NaSbO2(OH)2 (Pnc2) was studied in r2SCAN+rVV10, where its cell volume per atom equals 10 Å³ per atom. Within r²SCAN, tetragonal YMn4Au3 (P4/mmm) is found to have a cell volume per atom of 18 Å³ per atom. Within r²SCAN, Sc3MnC4 (Immm) is found to have a cell volume per atom of 11 Å³ per atom. monoclinic NaFe2O3F (Cm) was studied in r²SCAN, where its cell volume per atom equals 11 Å³ per atom. Within r2SCAN+rVV10, RaBa2Ac2Sb2Se2S (R3m) is found to have a cell volume per atom of 37 Å³ per atom. Within r²SCAN, orthorhombic CsCuSe (Cmcm) is found to have a cell volume per atom of 37 Å³ per atom. rhombohedral Ca2Mn3Nb2O12 (R3) was studied in r²SCAN, where its cell volume per atom equals 12 Å³ per atom. MgInAlTe4 (I-4) was studied in r2SCAN+rVV10, where its cell volume per atom equals 33 Å³ per atom. hexagonal KZnBe3F9 (P-6c2) was studied in r2SCAN0, where its cell volume per atom equals 13 Å³ per atom. In experiments on it, the volume is 12.90 Å³/atom (diffraction). Within r²SCAN, rhombohedral Na3BO3 (R-3c) is found to have a cell volume per atom of 12 Å³ per atom. In experiments on Na3BO3 (P21/c), the volume is 12.18 Å³/atom (diffraction). TbZn2 (Imma) was studied in PBE, where its cell volume per atom equals 20 Å³ per atom. Experiment gives it a volume of 20.31 Å³/atom (diffraction). CrVO5 (P4/n) was studied in r2SCAN+U, where its cell volume per atom equals 13 Å³ per atom. Within r²SCAN, hexagonal ThFeCo4 (P-6m2) is found to have a cell volume per atom of 14 Å³ per atom. tetragonal BiCuOS (P4/nmm) was studied in HSE06+D3, where its cell volume per atom equals 15 Å³ per atom. Within r2SCANh, BaThN2 (P63/mmc) is found to have a cell volume per atom of 20 Å³ per atom. Fe6Rh2N (I4/mmm) was studied in r²SCAN, where its cell volume per atom equals 12 Å³ per atom. orthorhombic Lu2Fe3Co (Pmna) was studied in r²SCAN, where its cell volume per atom equals 15 Å³ per atom. Within PBE, rhombohedral Co3Sn2S2 (R-3m) is found to have a cell volume per atom of 16 Å³ per atom. In experiments on it, the volume is 15.54 Å³/atom (diffraction). Within r2SCAN+U, tetragonal Li3FeO4 (I-42m) is found to have a cell volume per atom of 10 Å³ per atom. Within r²SCAN, monoclinic SmIr2P2 (C2) is found to have a cell volume per atom of 18 Å³ per atom. monoclinic ordered Ba0.5Ca0.5SiN2 (P21) was studied in r²SCAN, where its cell volume per atom equals 14 Å³ per atom. Within r2SCAN+D4, C3H3S2Cl (Cmcm) is found to have a cell volume per atom of 16 Å³ per atom. Within r²SCAN, orthorhombic ReCoOs (Ama2) (non-spin-polarized) is found to have a cell volume per atom of 13 Å³ per atom. Within r2SCAN+rVV10, ScAlCO (R-3m) is found to have a cell volume per atom of 12 Å³ per atom. In experiments on ScAlCO (R-3m), the volume is 11.55 Å³/atom (293 K, diffraction).